formula & symmetry & experimental value & method & remark & ΔH$_{f}$ [eV per atom] \\
\hline
Cu$_{2}$Fe$_{2}$PAs & P4mm, #99 & - & PBEsol & - & -0.07 \\
PbMgSe$_{2}$ & Cm, #8 & - & r2SCAN+rVV10 & - & -0.85 \\
AuVTe$_{2}$ & P$\bar{3}$m1, #164 & - & LDA & not the ground state; doubtful: it includes the strain energy of another functional's geometry & 0.04 \\
NiCo$_{2}$O$_{4}$ (nickel cobaltite) & Fd$\bar{3}$m, #227 & - & PBEsol & - & -1.03 \\
HfTiSi$_{2}$ & Pmmn, #59 & - & MACE-MPA-0 (machine-learned potential) & - & -0.50 \\
Co4HfZrSi4 & Cmmm & - & RPBE & - & -0.73 \\
InGaN2 & P3m1 & - & LDA & doubtful: it includes the strain energy of another functional's geometry & -0.38 \\
La$_{2}$Zn$_{17}$ & R$\bar{3}$m, #166 & formation enthalpy = -473 kJ/mol (give or take 0.036, at 298 K, by solution calorimetry in tin) & SevenNet-0 (machine-learned potential) & - & -0.27 \\
Co$_{3}$PtGeSi$_{3}$ & R3, #146 & - & PET-OMat-S (machine-learned potential) & - & -0.43 \\
La$_{2}$ScGaO$_{6}$ & P4/mmm, #123 & - & PBE & - & -2.98 \\
TiMo$_{2}$Si$_{2}$C$_{5}$ & R3m, #160 & - & vdW-DF2 & - & -0.05 \\
TaIrCoNi & Pmmm, #47 & - & PBE & - & -0.42 \\
Sr$_{2}$TiNbO$_{6}$ & P4/mmm, #123 & - & TPSS & doubtful: it includes the strain energy of another functional's geometry & -3.01 \\
WAl$_{5}$ & P6$_{3}$22, #182 & - & LAK & - & -0.18 \\
Hf$_{3}$TiS$_{4}$Se$_{4}$ & P3m1, #156 & - & PBE+D3(BJ) & - & -1.44 \\
B$_{2}$AlSb$_{3}$ & P3m1, #156 & - & PBEsol & - & 0.36 \\